DFT results

PET-OMAD-S (machine-learned potential) gives LaAlO3 (lanthanum aluminum oxide) (P21/m, no. 11) (remark: doubtful: it relaxed to a cell whose proportions differ from the given one's by over 8%) an atomic volume of 14.7 Å^3/atom. As measured, LaAlO3 (Pm-3m) has a volume of 11.11 Å³/atom (diffraction). PET-OMAD-S (machine-learned potential) gives GeAs2 (germanium diarsenide) (Pa-3, no. 205) an atomic volume of 20.4 Å^3/atom. PBEsol gives HfTiO4 (hafnium titanate) (I41md, no. 109) (+3.6% uniaxial strain along [001]) (remark: without LO-TO splitting) a highest-frequency Γ mode without LO–TO splitting of 795 cm^-1. PBEsol gives hcp Cd (P63/mmc) (at 1.5 GPa) an atomic volume of 20.6 Å^3/atom. Experimentally, Cd (P63/mmc) at ambient pressure has a volume of 21.59 Å³/atom (diffraction). r²SCAN predicts that TiV2Cr (P4/mmm, no. 123) has a formation energy from the elements of 0.09 eV/atom. CHGNet 0.3.0+D3(BJ) (machine-learned potential) predicts that BiSbGeO5 (Cm) (+0.8% uniaxial strain along [001]) has an atomic volume of 14.1 Å^3/atom. PET-MAD-S 1.6+D3(BJ) (machine-learned potential) predicts that InBiCl6 (P312, no. 149) has an elastic stiffness c44 of 2.07 GPa and a VRH Poisson's ratio of 0.318. MS2 gives TaIrSi2 (Pmc21, no. 26) a formation energy from the elements of -0.16 eV/atom.